Computed values

Formula & Symmetry & Case & Theory & Mean atomic volume [Å³/atom] & measured \\
\hline
AgYCaTe$_3$ & Cmcm & - & DFT (PBEsol) & 28.2 & - \\
CdBaO$_2$ & P3$_1$21 & - & r2SCAN meta-GGA & 19.6 & CdBaO2 (Pnma): volume = 16.86 Å³/atom (diffraction) \\
TiZrO$_4$ & C2 & under biaxial strain of -3% in the (001) plane & r2SCAN meta-GGA & 12.7 & - \\
Na2HfI6 & R-3 & - & rVV10 & 37.4 & - \\
PtNO$_2$F$_6$ & Cmmm & pressure: 1.5 GPa & SCAN+rVV10 & 11.6 & - \\
HP3-SiS$_2$ & - & under biaxial strain of -0.8% in the (100) plane & MACE-MPA-0 (machine-learned potential) & 22.9 & unstrained SiS2 (I-42d): volume = 21.34 Å³/atom (diffraction) \\
CrVO4-type VInO$_4$ & - & - & DFT (PBEsol) & 13.5 & volume = 13.53 Å³/atom (diffraction) \\
BiIn$_6$Ca$_3$Sb$_2$ & C2/m & - & r2SCAN meta-GGA & 27.4 & - \\
TlRbGeCl$_5$Br & Imm2 & - & DFT (PBEsol) & 26.8 & - \\
Ni$_2$BaP$_2$ & I4/mmm & under biaxial strain of +3.6% in the (001) plane & DFT (PBEsol) & 18.2 & - \\
Al2Zr2Zn & I4/mmm & - & DFT-LDA & 17.4 & - \\
SnSi7 & Pmm2 & - & DFT (PBEsol) & 21.6 & - \\
Sc$_2$Se & P6$_3$/mmc & - & r²SCAN+rVV10 & 22.8 & - \\
Ag$_3$Zr$_2$Ge & Pmm2 & - & DFT-LDA & 17.5 & - \\
Pt$_2$SnS$_2$Se$_4$ & C2/m & - & HSE06+D3(BJ) & 20.3 & - \\
monoclinic In$_3$GaTeSeS$_2$ & Cm, monoclinic & - & r²SCAN+D3(BJ) & 28.7 & - \\
CaS$_3$ & Aea2 & under biaxial strain of -1.5% in the (001) plane & DFT (PBEsol) & 21.0 & - \\
CuGeBi & P3m1 & - & PET-OMat-S (machine-learned potential) & 21.8 & - \\
Al4PAs3 & P-4m2 & - & DFT (PBEsol) & 22.2 & - \\
PbCl$_4$ & I$\bar{4}$2m & - & HSE06+D3 & 34.8 & PbCl4 (C2/c): volume = 30.40 Å³/atom (150 K, diffraction) \\
YLaP$_2$ & P4/mmm & - & BEEF-vdW & 25.5 & - \\
W5Mo3 & Im-3m & - & DFT (PBEsol) & 15.6 & - \\
BaPdNiGa & R3m & - & DFT (PBEsol) & 21.7 & - \\
SnGe$_3$Si$_6$ & R3m & under biaxial strain of +1.2% in the (0001) plane & HSE06 hybrid DFT & 22.7 & - \\
Mg2PbSiSb4 & I-4 & - & HSE12 & 32.8 & - \\
PdNbGeSi & Pmn2$_1$ & - & PET-OMat-S (machine-learned potential) & 16.7 & - \\
Cd$_3$Zn$_3$SeTe$_5$ & P3m1 & - & PET-MAD-S 1.6 (machine-learned potential) & 30.8 & - \\
Cd$_2$Zn$_2$SeS$_3$ & P1 & - & OFR2 & 21.9 & - \\
NiPtIr$_2$ & I$\bar{4}$m2 & - & HSE06 hybrid DFT & 13.4 & - \\
BiZrSc & P4/nmm & - & rVV10 & 25.0 & - \\
TaNb2V2N5 & P3m1 & - & BEEF-vdW & 10.1 & - \\
Sr$_3$PBr$_3$ & Pm$\bar{3}$m & - & HSE06 hybrid DFT & 34.1 & - \\